Computed values

| formula | space group | case | method | remark | result | measured |
|---|---|---|---|---|---|---|
| B6P2AsSb3 | P3m1, #156 | - | hybrid DFT (HSE06) | - | theoretical band gap 0.85 eV | - |
| LaGeN2F | Cmcm, #63 | - | PBEsol+D3 | - | volume 15.1 A^3/atom | - |
| Li4NaCsAsP | Pmm2, #25 | - | r2SCAN+rVV10 | - | average electron effective mass 0.30 m_0 | - |
| beta-Co2As2O7 | - | pressure: 5 GPa | HISS | - | volume 11.4 A^3/atom | Co2As2O7 (P-1) at ambient pressure: volume 11.81 Å³/atom (295 K, diffraction) |
| WBi2O6 | Aea2, #41 | - | DFT (PBEsol) | - | volume 13.8 A^3/atom | WBi2O6 (Pca21): volume 13.55 Å³/atom (diffraction) |
| BaMn2Sb2 | I4/mmm | +3% uniaxial strain along [100] | hybrid DFT (HSE06) | not the ground state; doubtful | energy relative to the unstrained structure 6.031 meV/atom; tension-positive uniaxial stress 2.158 GPa | - |
| TaLi3Te4 | P-43m, #215 | - | DFT (r2SCAN) | - | volume 36.4 A^3/atom | - |
| ZnNiIrMo | I-4m2, #119 | - | DFT (r2SCAN) | - | ρλ figure of merit for basal-plane transport 9.322 10⁻¹⁶ Ω m²; c-axis resistivity–mean free path product 16.27 10⁻¹⁶ Ω m² | - |
| AuNa4Br3 | Cmmm, #65 | - | GAM | - | average electron effective mass 0.38 m_0 | - |
| TaGe2 | P4/nmm, #129 | - | mBEEF | - | D(E) averaged from about 0.2 eV below to about 0.2 eV above E_F 0.373 states/eV per atom | - |
| InTl2Rb3O6 | C2/m, #12 | - | DFT (LDA) | doubtful: it includes the strain energy of another functional's geometry | formation energy from the elements -1.50 eV atom⁻¹ | - |
| MgCdHgSe3 | Imm2 | - | hybrid DFT (HSE06) | - | theoretical minimum vertical band gap 1.461 eV | - |
| Al3Ga5P8 | R3m, #160 | - | r2SCAN+rVV10 | doubtful: it includes the strain energy of another functional's geometry | formation energy from the elements -0.59 eV atom⁻¹ | - |
| Cd3BeS4 | I-42m, #121 | - | DFT (r2SCAN) | without LO-TO splitting | highest phonon wavenumber at q = 0 (without LO–TO splitting) 486 1/cm | - |
| Co2ScBSi | Fmm2, #42 | - | r2SCAN+rVV10 | - | volume 11.5 A^3/atom | - |
| PtIrTiMg | I-4m2, #119 | - | DFT (PBEsol) | - | electron-phonon resistivity at 300 K 10.3 micro-ohm cm | - |
| CuZr2Hf | P4/mmm, #123 | +1.6% isotropic strain within the (001) plane | r2SCAN+SOC | - | D(E) averaged from about 0.2 eV below to about 0.2 eV above E_F 0.859 states/eV per atom; mean carrier speed at the Fermi energy 2.747 10⁵ m/s; energy relative to the unstrained structure 4.621 meV/atom; ⟨σ_∥⟩ (tension positive) 2.000 GPa | - |
| WSc6O12 | R-3, #148 | - | vdW-DF-cx | doubtful: it includes the strain energy of another functional's geometry | formation energy from the elements -3.57 eV atom⁻¹ | formation enthalpy -6577.2 kJ/mol |
| VNa3O8 | I-42m, #121 | - | r2SCAN+D3(BJ) | - | volume 11.2 A^3/atom | - |
| Al3PTe2 | I4/mmm, #139 | - | hybrid DFT (HSE06) | doubtful: it relaxed to a cell whose proportions differ from the given one's by over 8%; without LO-TO splitting | highest phonon wavenumber at q = 0 (without LO–TO splitting) 415 1/cm | - |
| FeAlSc6O2 | Fm-3m, #225 | - | PBEsol+SOC | - | theoretical band gap 0.00 eV | - |
| wolframite-type MoNiO4 | - | +2.4% strain along [100], no Poisson relaxation | hybrid DFT (HSE06) | not the ground state | mean nearest-neighbour distance 1.855 angstrom; minimum first-shell distance around O 1.774 angstrom; longest O–X distance (X = first-shell neighbor) 2.168 angstrom | - |
| LuBaO6Br | P312, #149 | - | WC | doubtful | direction-averaged hole mass m_h (harmonic mean) 4.325 m_0 | - |
| BiNa2KBr6 | R3, #146 | +0.8% isotropic strain within the (0001) plane | DFT (LDA) | - | volume 31.0 A^3/atom | - |
| PtHgCl6 | C2/m, #12 | -3% [001] uniaxial strain | HSE06+D3 | - | cell parameter a 6.532 angstrom; b 10.66 angstrom; c-axis length 6.167 angstrom; density 4.990 g/cm³; mean nearest-neighbour distance 2.348 angstrom; minimum first-shell distance around Hg 2.599 angstrom | - |
| AlGa3N4 | P3m1, #156 | +1.2% isotropic strain within the (0001) plane | DFT (PBEsol) | - | volume 11.4 A^3/atom | - |
| Rh3ZrY2 | P-3m1, #164 | - | hybrid DFT (HSE06) | - | theoretical band gap 0.00 eV | - |
| In3P2Bi | I-4m2 | - | PET-OMat-S (machine-learned potential) | - | average κ_L at 300 K 3.926 W m-1 K-1; lattice thermal conductivity perpendicular to the c axis at 300 K 4.612 W m-1 K-1; mean phonon thermal conductivity κ_ph at 300 K, excluding phonon-isotope scattering 3.930 W m-1 K-1 | - |
| NiW2 | I4/mcm, #140 | - | hybrid DFT (HSE06) | - | D(E) averaged from about 0.2 eV below to about 0.2 eV above E_F 0.663 states/eV per atom; polycrystalline shear modulus in the Voigt-Reuss-Hill approximation 151.6 GPa; modulus of elasticity (Hill average) 392.6 GPa; elastic stiffness c11 506.5 GPa; elastic stiffness c12 259.7 GPa; elastic stiffness c13 206.1 GPa | - |
| Pd4AuIn | C2/m | at 9 GPa | TM | - | volume 15.1 A^3/atom | - |
| CdRb2Cl4 | I4/mmm, #139 | - | hybrid DFT (HSE06) | - | theoretical minimum vertical band gap 5.001 eV | - |
| Ga2PdPtTi2 | P-6m2, #187 | pressure: 12 GPa | WC | - | D(E) averaged from about 0.2 eV below to about 0.2 eV above E_F 0.582 states/eV per atom | - |